With HSE06, we obtain for tetragonal Au2MoO6 (space group P4_2/mnm, No. 136) a calculated least direct gap of 1.57 eV. Calculations on AgAu5Se3 (space group P-3m1) with r2SCAN+rVV10 yield a calculated least direct gap of 0.95 eV. With HSE06, we obtain for monoclinic SrCaThTe4 (space group P2/m, No. 10) a calculated least direct gap of 2.07 eV. With r2SCAN+U+rVV10, we obtain for CsRbCu4F12 (space group C2) a calculated least direct gap of 0.87 eV. Calculations on Mg4VO5 (space group I4/mmm) with HSE06 yield a calculated least direct gap of 3.82 eV. Calculations on trigonal S (space group P3_221, No. 154) with HSE06 yield a calculated least direct gap of 3.19 eV. With r2SCAN+rVV10, we obtain for triclinic In2TeSe5 (space group P1, No. 1) a calculated least direct gap of 0.41 eV. In experiments on CdSiAs2 (I-42d), the band gap is 1.55 eV and the density is 5.117 g/cm³ (chalcopyrite, X-ray). Calculations on chalcopyrite CdSiAs2 with HSE06 yield a calculated least direct gap of 1.43 eV, a density of 5.03 g/cm³ and an energy above competing phases of -42 meV/atom. With HSE06, we obtain for rhombohedral K6Be4O(CO3)6 (space group R-3, No. 148) a calculated least direct gap of 6.67 eV. With HSE06, we obtain for Li2O (space group Pnma) a calculated least direct gap of 7.49 eV. Calculations on pyrophanite (MnTiO3) (space group R-3) with r2SCAN+U yield a calculated least direct gap of 2.70 eV. With HSEsol, we obtain for ZnSb2Te4 (space group P-3m1) a calculated least direct gap of 0.61 eV, a calculated band gap with spin-orbit coupling of 0.20 eV, a density of 6.28 g/cm³ and an energy above competing phases of 33 meV/atom.